r2SCAN run on NbS8V3 [C2/m, No. 12] finished: total magnetic moment per atom = 0.33 μB per atom
LDA run on AuBiCl4 [Cmmm, No. 65] (remark: doubtful) finished: harmonic mean of the directional hole effective masses = 1.468 m_0
PBEsol run on CdFH3Mg [Amm2, No. 38] finished: calculated density = 3.839 g/cc, nearest-neighbor distance averaged over all atoms = 1.930 Å, a-axis length = 3.027 Å, unit cell dimension b = 6.567 Å, length of lattice vector c = 6.908 Å, mean first-shell distance at the Cd site = 1.875 Å
SevenNet-0 (machine-learned potential) run on cubic MoO3Sr [Pm-3m, No. 221] finished: V/N = 13.6 Å3/atom
PET-OMAD-S (machine-learned potential) run on SbTi [P6_3/mmc, No. 194], starting from the wurtzite structure finished: formation energy from the elements = -0.11 eV/atom; vs experimental value: formation enthalpy = -126.6 kJ/mol, or -0.6561 eV/atom (powder, 298 K, high-temperature direct synthesis calorimetry)
PBE run on AgBiSe2 [P3m1, No. 156] finished: a-axis length = 4.806 Å, length of lattice vector c = 6.507 Å, calculated density = 6.057 g/cc, nearest-neighbor distance averaged over all atoms = 2.690 Å; vs experimental value: AgBiSe2 (P-3m1): density = 7.95 g/cm³ (300 K, X-ray density)
PBEsol run on AgS [F-43m, No. 216] finished: elastic stiffness coefficient c44 = 8.67 GPa, Poisson's ratio (Hill) = 0.468, isotropic aggregate VP = 3.845 km/s, shear sound speed (polycrystalline) = 0.940 km/s, Debye temperature derived from elastic moduli = 114.5 K
PBE+U run on F7Fe2K [Cmmm, No. 65] finished: a-axis length = 6.367 Å, unit cell dimension b = 10.60 Å, length of lattice vector c = 3.927 Å
PBE run on Ge3Si11 [Imm2, No. 44], external pressure of 6 GPa finished: harmonic mean of the directional hole effective masses = 0.204 m_0
PBEsol run on Mo8N5 [P-4m2, No. 115] finished: density of states within about 0.4 eV of the Fermi energy = 0.586 states/eV per atom
GW (G0W0 from PBE) run on ordered Si0.875Ge0.125 [P-43m, No. 215], +2.4% (001) biaxial strain, out-of-plane dimension fixed finished: theoretical lowest direct bandgap = 0.803 eV
PBEsol run on Ge2NbSi2Ti [C2, No. 5], uniaxially strained by -0.5% along [100] finished: a-axis length = 4.854 Å, unit cell dimension b = 8.417 Å, length of lattice vector c = 4.975 Å, calculated density = 6.394 g/cc, nearest-neighbor distance averaged over all atoms = 2.574 Å, minimum first-shell distance around Ge = 2.559 Å
PET-OMat-S+D3(BJ) (machine-learned potential) run on BInPSb [R3m, No. 160] finished: lowest optical phonon frequency at Γ (imaginary shown as negative) = 69.13 1/cm
PBE+D3(BJ) run on As4Bi2SeTe8 [Cm, No. 8] (remark: doubtful: the gap is so narrow that the bands may be inverted) finished: average electron effective mass = 0.09 m_0
LDA run on CGeSi6 [Pm, No. 6], +3% (010) biaxial strain, out-of-plane dimension fixed (remark: doubtful) finished: density of states within about 0.2 eV of the Fermi energy = 0.093 states/eV per atom
GFN1-xTB (tight binding) run on ordered InP0.2As0.8 [I-4, No. 82], +2% (001) biaxial strain, out-of-plane dimension fixed finished: lowest optical phonon frequency at Γ (imaginary shown as negative) = 46.55 1/cm
r2SCAN run on Ba2PbSn3O9 [P4/mmm] finished: average electron effective mass = 0.24 m_0
r2SCAN+rVV10 run on Ba2TiSnO6 [P4/mmm], +3% biaxial strain in the (001) plane finished: theoretical band gap Eg = 2.12 eV
PBE run on CdZn3O4 [P3m1] finished: formation energy from the elements = -1.30 eV/atom
LDA run on Cu4Ga3InO8 [C2/m, No. 12] finished: K0 = 172 GPa
PBE+D3(BJ) run on MoSSe [P6_3mc, No. 186], biaxially strained by +2.25% in the (0001) plane finished: static dielectric constant ε0 = 14.4
WC run on delta′-NNb, NiAs-type starting geometry finished: density of states within about 0.2 eV of the Fermi energy = 0.311 states/eV per atom, avg. Fermi velocity vF = 4.045 10⁵ m/s
rev-vdW-DF2 run on CoI2 [P-3m1, No. 164], external pressure of 0.5 GPa finished: density of states within about 0.2 eV of the Fermi energy = 0.807 states/eV per atom, avg. Fermi velocity vF = 2.539 10⁵ m/s, spin polarization near EF = 97.31 %, maximum site-projected spin moment = 0.908 μ_B
r2SCAN run on CdMg3S3Te [P3m1, No. 156] finished: V/N = 25.8 Å3/atom
LDA run on Ge2NiPd [P2_1/m, No. 11], biaxially strained by -3% in the (001) plane finished: longest Ni bond length in the first coordination shell = 2.930 Å, perpendicular strain ε⊥ along the (001) normal = 4.036 %
HSE06 run on Al2N4ScY [Pm, No. 6] finished: theoretical lowest direct bandgap = 3.929 eV
r2SCAN run on Co6MoTa [P-6m2, No. 187] finished: V/N = 11.4 Å3/atom
PBE run on GaAl5As6 [Pmm2], +3% biaxial strain in the (001) plane, other dimensions held finished: harmonic mean of the directional hole effective masses = 0.156 m_0, strain energy = 18.53 meV/atom, mean in-plane stress σ∥ (positive = tensile) = 3.974 GPa
PBEsol run on Al3As2Ga3Sb4 [Cm, No. 8], biaxially strained by -1.6% in the (100) plane finished: strain energy = 5.581 meV/atom, mean in-plane stress σ∥ (positive = tensile) = -2.036 GPa
PBEsol run on MnSe [P6_3/mmc, No. 194], uniaxially strained by -0.5% along [0001] finished: a-axis length = 3.685 Å, length of lattice vector c = 6.016 Å, calculated density = 6.287 g/cc, nearest-neighbor distance averaged over all atoms = 2.605 Å, minimum first-shell distance around Se = 2.605 Å, longest Se bond length in the first coordination shell = 2.605 Å; vs experimental value: unstrained MnSe (Fm-3m): density = 5.59 g/cm³; unstrained MnSe (NiAs type, P63/mmc): a = 3.87, c = 6.3 Å (powder, 4.2 K, neutron diffraction)
PBE run on TaNb2AsO10 [Amm2] (remark: doubtful) finished: harmonic mean of the directional hole effective masses = 2.374 m_0
LDA run on BaCaO6Ru2 [Imm2, No. 44] finished: formation energy from the elements = -2.11 eV/atom